CsZn4P3 in P4/mmm, under uniaxial strain of +1.2% in the [001] direction by PBEsol (remark: without LO-TO splitting) → top zone-centre optical mode 316 cm^-1
K3AuO2 in Ibam by HSE06 (remark: without LO-TO splitting) → top zone-centre optical mode 503 cm^-1
TiF in R-3m by rVV10 (remark: without LO-TO splitting) → top zone-centre optical mode 510 cm^-1
Zr3HfN4 in Pmm2 by SevenNet-0 (machine-learned potential) (remark: without LO-TO splitting) → top zone-centre optical mode 610 cm^-1
Ga5P4Sb in I-4m2 by r2SCAN (remark: without LO-TO splitting) → top zone-centre optical mode 374 cm^-1
KNaSrSn in F-43m by PBEsol (remark: without LO-TO splitting) → top zone-centre optical mode 143 cm^-1
monoclinic NiP2 by GAM (remark: without LO-TO splitting) → top zone-centre optical mode 483 cm^-1
MnSnF6 in Fm-3m by WC (remark: not the ground state; without LO-TO splitting) → top zone-centre optical mode 557 cm^-1
GeSi8C in R3m, +1% (10-10) biaxial strain by PET-OMat-S (machine-learned potential) (remark: without LO-TO splitting) → top zone-centre optical mode 717 cm^-1
AgAlO2 in Pna2_1, ε = +4.5% along [001], all other strain components zero by PBEsol (remark: without LO-TO splitting) → top zone-centre optical mode 787 cm^-1 [experiment: unstrained AgAlO2 (3-layer polytype, R-3m): highest zone-centre phonon = 711 cm⁻¹ (powder, Raman)]
YZn2Ga2 in I4/mmm, under 4.5 GPa by r2SCAN (remark: without LO-TO splitting) → top zone-centre optical mode 278 cm^-1
CdTe, under uniaxial strain of +1.6% in the [110] direction by PBEsol+D3 (remark: without LO-TO splitting) → top zone-centre optical mode 159 cm^-1 [experiment: unstrained CdTe (F-43m): highest zone-centre phonon = 141 cm⁻¹ (Raman scattering)]
NaCuF2 in R-3m by SevenNet-l3i5 (machine-learned potential) (remark: without LO-TO splitting) → top zone-centre optical mode 509 cm^-1
BaRhSbO6 in P312 by optPBE-vdW (remark: without LO-TO splitting) → top zone-centre optical mode 615 cm^-1
PtSi4C4Sn in P3m1 by PET-OMat-S (machine-learned potential) (remark: without LO-TO splitting) → top zone-centre optical mode 873 cm^-1
Au2Br3Cl in Pm by rVV10 (remark: without LO-TO splitting) → top zone-centre optical mode 214 cm^-1